How well do first-principles methods describe Na2S2O3 (P21/c)?

Density. Measurements give 2.345 g/cm³ and 2.3 g/cm³. Calculations give 2.41 g/cm³ with DFT-r2SCAN.

Formation energy. Experiment gives -1117 kJ/mol, or -1.654 eV/atom (formation enthalpy, monoclinic, 298 K), -1123 kJ/mol, or -1.6627 eV/atom (formation enthalpy, 298 K) and -1123.7 kJ/mol, or -1.6638 eV/atom (formation enthalpy, 298 K). Calculations give -1.585 eV/atom with DFT-r2SCAN.

Volume. In the lab it is 15.81 Å³/atom (diffraction) and 16.00 Å³/atom (diffraction). Calculations give 15.54 Å³/atom with DFT-r2SCAN.